{"compound": "V3GeSe8", "system": "two-dimensional crystal, biaxial in-plane strain ε = +1.2%", "method": "PET-OMat-S (machine-learned potential)", "E_strained − E_unstrained [meV per atom]": 2.121, "mean in-plane stress (σ_xx + σ_yy)/2 (negative in compression) [N/m]": 0.772}
{"compound": "orthorhombic Ba2SrTi3O9", "space_group": "Pmm2", "system": "under uniaxial strain of +2% in the [010] direction, other dimensions fixed", "method": "PBE0", "theoretical lowest direct band-gap energy E_dir [eV]": 4.497}
{"compound": "tetragonal RbGaH4", "space_group": "I-4m2", "method": "DFT (PBEsol)", "electron band mass [m_0]": 0.38}
{"compound": "trigonal HfSiC2", "space_group": "P3m1", "method": "DFT (PBE)", "electron band mass [m_0]": 0.62}
{"compound": "rhombohedral AlBiFe2O6", "space_group": "R3", "system": "at 3 GPa", "method": "DFT (PBE)", "V/N [Å3/atom]": 11.1}
{"compound": "cubic lanthanum titanium trioxide", "system": "-2.4% (001) biaxial strain", "method": "optB88-vdW", "remark": "doubtful", "E_strained − E_unstrained [meV per atom]": 16.28}
{"compound": "trigonal CdHgSbCl", "space_group": "P3m1", "system": "at 0.5 GPa", "method": "DFT (PBEsol)", "N(E) within ~0.2 eV of E_F [states/eV per atom]": 0.231}
{"compound": "cubic hafnium orthosilicate", "space_group": "F-43m", "method": "PBE+rVV10L", "V/N [Å3/atom]": 23.3, "experimental value": "HfSiO4 (I41/amd): volume 10.73 Å³/atom (diffraction)"}
{"compound": "α-zirconium", "method": "DFT (LDA)", "remark": "doubtful", "⟨v_F⟩ [10⁵ m/s]": 2.942}
{"compound": "quartz (silicon dioxide)", "space_group": "P3121", "system": "+1.5% (0001) biaxial strain", "method": "DFT (PBE)", "electron band mass [m_0]": 0.50, "experimental value": "SiO2 (amorphous): electron mass 0.5 m_e (film, tunnelling effective mass, thermally grown thin oxide, Fowler-Nordheim tunnelling)"}
{"compound": "alpha-ferrous sulphate", "system": "ferromagnetic (010) planes stacked antiferromagnetically", "method": "revPBE", "remark": "doubtful: it includes the strain energy of another functional's geometry", "ΔE relative to the FM-initialized calculation [meV per Fe atom]": -16.01}
{"compound": "tetragonal Sr2CuCoO6", "space_group": "P4/mmm", "system": "-1% [100] uniaxial strain", "method": "DFT (PBEsol)", "V/N [Å3/atom]": 11.0}
{"compound": "rhombohedral Sc2GaAlO6", "space_group": "R3", "method": "HSE03", "theoretical energy band gap [eV]": 5.89}
{"compound": "trigonal In3P2Sb", "space_group": "P3m1", "method": "DFT (PBEsol)", "cell parameter a [angstrom]": 4.293, "cell parameter along the c axis [angstrom]": 10.57, "density [g/cm3]": 5.200, "average nearest-neighbour interatomic distance [angstrom]": 2.582, "minimum first-shell coordination distance d_min of P [angstrom]": 2.531, "distance from phosphorus to the furthest atom in its first coordination sphere [angstrom]": 2.596}
{"compound": "Pt6CoSi", "space_group": "P4/mmm", "system": "at 1.5 GPa", "method": "SevenNet-0 (machine-learned potential)", "V/N [Å3/atom]": 14.8}
{"compound": "tetragonal hafnium(IV) selenide", "space_group": "I-42d", "method": "HSE06@PBE", "theoretical lowest direct band-gap energy E_dir [eV]": 3.220, "experimental value": "HfSe2 (1T, P-3m1): smallest direct gap 2.02 eV (reflectivity)"}
{"compound": "tetragonal Fe2Pd", "space_group": "I4/mmm", "method": "WC", "net magnetization [μB/atom]": 1.89}
{"compound": "MgCr2O4", "space_group": "I41/amd", "system": "+1% biaxial strain in the (001) plane", "method": "mBJ", "theoretical energy band gap [eV]": 3.49, "experimental value": "MgCr2O4 (Fd-3m): band gap 3.1 eV (nanostructure)"}
{"compound": "cubic Li3Zn", "space_group": "Fm-3m", "method": "DFT (PBEsol)", "lowest q = 0 optical phonon frequency ν_opt (minus sign if imaginary) [cm^-1]": 183.2}
{"compound": "Ga3AlB2N6", "space_group": "Cm", "system": "at 2.5 GPa", "method": "rev-vdW-DF2", "theoretical lowest direct band-gap energy E_dir [eV]": 1.562}
{"compound": "monoclinic Hf3CN2", "space_group": "C2/m", "method": "DFT (LDA)", "N(E) within ~0.4 eV of E_F [states/eV per atom]": 0.247, "energy difference ΔE with respect to the C2/m arrangement having 50% dissimilar-atom pairs [meV per atom]": 9.678}
{"compound": "orthorhombic Hf3ZrS8", "space_group": "Pmm2", "method": "DFT (PBE)", "theoretical lowest direct band-gap energy E_dir [eV]": 0.831}
{"compound": "tetragonal TlScF4", "space_group": "P4/mmm", "system": "+2% [001] uniaxial strain", "method": "DFT (LDA)", "E_strained − E_unstrained [meV per atom]": 1.318, "uniaxial normal stress (compression negative) [GPa]": 1.700}
{"compound": "SbAsP2", "space_group": "P1", "system": "+6.75% shear strain between [010] and [100]", "method": "PBE+D3(BJ)", "remark": "without LO-TO splitting", "highest phonon wavenumber at q = 0 (without LO–TO splitting) [cm^-1]": 338}
{"compound": "rhombohedral CdHgSe2", "space_group": "R3m", "system": "-3% (0001) biaxial strain", "method": "DFT (PBEsol)", "E_strained − E_unstrained [meV per atom]": 14.10, "average in-plane stress (tensile positive) [GPa]": -2.575}
{"compound": "tetragonal Cd4HgSe5", "space_group": "I-4m2", "method": "Stillinger-Weber (force field)", "V/N [Å3/atom]": 27.8}
{"compound": "rhombohedral Bi2TiAlO6", "space_group": "R3", "method": "DFT (LDA)", "N(E) within ~0.2 eV of E_F [states/eV per atom]": 0.315}
{"compound": "Mo4S7Se", "space_group": "Cm", "system": "-1.6% biaxial strain in the (100) plane", "method": "r²SCAN+D3(BJ)", "E_strained − E_unstrained [meV per atom]": 8.820, "average in-plane stress (tensile positive) [GPa]": -4.772}
{"compound": "monoclinic KNaGa2O4", "space_group": "C2/m", "method": "WC", "V/N [Å3/atom]": 11.5}
{"compound": "trigonal platinum(IV) sulfide", "space_group": "P-3m1", "method": "PBE+D3(BJ)", "V/N [Å3/atom]": 17.3, "experimental value": "volume 18.26 Å³/atom (diffraction)"}
{"compound": "cubic zirconium oxide", "method": "HSE06@PBE", "theoretical lowest direct band-gap energy E_dir [eV]": 5.661, "experimental value": "ZrO2 (monoclinic, P21/c): smallest direct gap 5.3 eV (electron energy loss spectroscopy)"}
{"compound": "monoclinic GeHfO4", "space_group": "P21", "system": "in the unit cell of GeTiO4", "method": "DFT (PBEsol)", "theoretical lowest direct band-gap energy E_dir [eV]": 4.238}